Calculated properties

formula	space group	case	functional	remark	result	lab value
BaTiSi3O9	P-6c2	-	r²SCAN	-	volume 13 Å³/atom	volume = 13.31 Å³/atom (diffraction)
NaCl (table salt)	-	-	BLYP	without LO-TO splitting	highest zone-center phonon 138 cm-1	NaCl (Fm-3m): highest zone-centre phonon = 164 cm⁻¹ (film, far-infrared transmission)
calcite-type nickel(II) carbonate	-	using the r2SCAN+U-optimized structure	RPA	-	cohesive energy 5.13 eV per atom	-
CaCu5-type lanthanum pentanickel	-	-	optB88-vdW	-	bulk modulus 140 GPa	bulk modulus = 126.8 GPa (single crystal)
CuP2 (copper diphosphide)	P21/c	-	optB86b-vdW	-	volume 16 Å³/atom	volume = 16.14 Å³/atom (diffraction)
C15 Zn2Hf	-	-	BEEF-vdW	-	formation energy -0.2 eV/atom	-
orthorhombic perovskite neodymium scandium oxide	-	-	r2SCAN0	of the electrons alone, at long wavelengths	refractive index 2.01; birefringence 0.0440	NdScO3 (Pnma): refractive index = 2.15 (film, ellipsometry at 400 nm)
Tl2Hg3Te4	C2/c	-	GGA-PBE	-	theoretical band gap 0.8 eV	optical gap = 0.9 eV (at an unstated temperature)
layered lithium cobaltate	R-3m	-	r2SCAN0	-	theoretical least direct gap 5.85 eV	-
tetragonal zircon BiVO4	I41/amd	-	PBE+U	-	theoretical band gap 2.8 eV	-
chalcopyrite CuInSe2	I-42d	-	r2SCANh	-	formation energy -0.6 eV/atom	formation enthalpy = -200 kJ/mol, or -0.52 eV/atom
antifluorite dipotassium telluride	-	-	LDA	-	theoretical least direct gap 2.25 eV	-
α-caesium chloride	Pm-3m	-	B3LYP	-	Debye temperature 133 K	Debye temperature = 175 K (from measurements near half the Debye temperature)
Ag2KSbS3	P-1	-	r2SCAN, corrected for spin-orbit coupling	-	formation energy -0.5 eV/atom	-
Nb (niobium metal)	-	-	HSE06+D3	-	magnetic moment 0.0 μB/atom	-
Bi2O2Se (bismuth oxyselenide)	I4/mmm	structure relaxed at the r²SCAN level	r2SCANh	-	theoretical band gap 1.3 eV	-
rock-salt ytterbium(II) selenide	-	-	PBE+D3	-	elastic constant C33 159 GPa; elastic constant C44 29.6 GPa; elastic constant C66 29.6 GPa	-
ZrSeS	P3m1	-	SCAN	-	volume 25 Å³/atom	-
W	Im-3m	-	r2SCAN+D4	-	volume 16 Å³/atom	volume = 15.85 Å³/atom (298 K, diffraction)
Sr4V2O4(Se2O5)(SeO3)4	Fdd2	-	r2SCAN+D3	-	volume 15 Å³/atom	volume = 14.90 Å³/atom (296 K, diffraction)
K2Mg(CO3)2 (dipotassium magnesium dicarbonate)	R-3m	-	r²SCAN	-	formation energy -2.1 eV/atom	-
Er3Al5O12 (ErAG)	Ia-3d	-	MS2	-	formation energy -3.4 eV/atom	-
Cu3Bi6S10I	Pnma	-	optB88-vdW	-	lattice constant a 17.632 Å; lattice constant b 4.024 Å; lattice constant c 27.480 Å	a = 17.476, b = 4.008, c = 27.391 Å (296 K, diffraction, on the paper's own axes)
Ru4CeP12	Im-3	structure relaxed at the r²SCAN level	HSE	-	theoretical least direct gap 0.37 eV	band gap = 0.08 eV (filled skutterudite, NMR)